Calculated properties

Calculations on NiCl2 in P63mc, hexagonal with rVV10 yield a largest spin moment on one atom of 1.488 μB. In experiments on NiCl2 (CdCl2 type, R-3m), the ordered moment is 2.11 μB (for Ni).
With r2SCAN, we obtain for the (11-20) surface plane of LaAlSi2 in P-3m1, trigonal (10.4 Å thick) a surface energy of 0.96 J/m².
With r2SCAN, we obtain for the (11-20) surface plane of CsYCdBr6 in P312, trigonal (14.3 Å thick) a surface energy of 0.17 J/m².
Calculations on gold incorporated on the palladium sublattice (Au_Pd) (site 1 of 2) in La8PtPd5 in I-4, tetragonal (1 of 10 replaced) with LDA (remark: doubtful: it includes the strain energy of another functional's geometry) yield a substitution energy of 0.09 eV.
With PBEsol, we obtain for beta-Mn3Al9Si (remark: doubtful) a formation energy of -0.30 eV per atom.
Calculations on a sheet of P2WO8 with r2SCAN yield a lattice constant a of 5.136 Å and a height between the outermost atoms of 6.438 Å.
With HSE06, we obtain for the (010) surface plane of Ca2AgCu2 in C2/c, monoclinic (11.1 Å thick) a work function of 3.09 eV.
Calculations on Ba4Mg4As3PO2 in Amm2 with GAM yield a formation energy of -0.96 eV per atom.
Calculations on titanium incorporated on the indium sublattice (Ti_In) in ordered CuIn0.5Al0.5SSe in P1, triclinic (1 of 4 replaced) with WC (remark: doubtful: it includes the strain energy of another functional's geometry) yield a substitution energy of -0.79 eV.
With HISS+SOC, we obtain for Ba3PtPd4Au4 in P2, monoclinic a calculated band gap of 0.00 eV.
With PBEsol, we obtain for GaGeO3 in P-31m an elastic constant C13 of 69.24 GPa, an elastic constant C33 of 176.1 GPa, an elastic constant C44 of 37.47 GPa and a Poisson's ratio (Hill average) of 0.303.
With GW (G0W0@r2SCAN), we obtain for the (101) surface plane of Rb2Hg2SnI4 in I4/mmm, tetragonal (6.3 Å thick) a calculated band gap of 2.72 eV.
Calculations on K2Cd2STeSe in Cm, monoclinic with r2SCAN yield a mean distance from Te to its 3 nearest neighbours of 2.884 Å and a mean distance from Se to its 3 nearest neighbours of 2.730 Å.
Calculations on the (100) surface of TiCo2NiSi2 in Pmn21 (3.6 Å film) with HISS (remark: doubtful: it includes the strain energy of another functional's geometry) yield a surface energy of 2.23 J/m².
With vdW-DF3-opt1, we obtain for Ga2Se2Te in I41md, tetragonal a calculated widest gap near the Fermi level of 1.458 eV and a calculated gap between filled and empty levels of 1.458 eV.
Calculations on the (101) surface plane of Rb2TeCl6 in I4/m, tetragonal (11.8 Å thick) with HSE06 yield a calculated band gap of 3.60 eV. In experiments on bulk Rb2TeCl6 (Fm-3m), the optical gap is 2.38 eV (300 K, diffuse reflectance).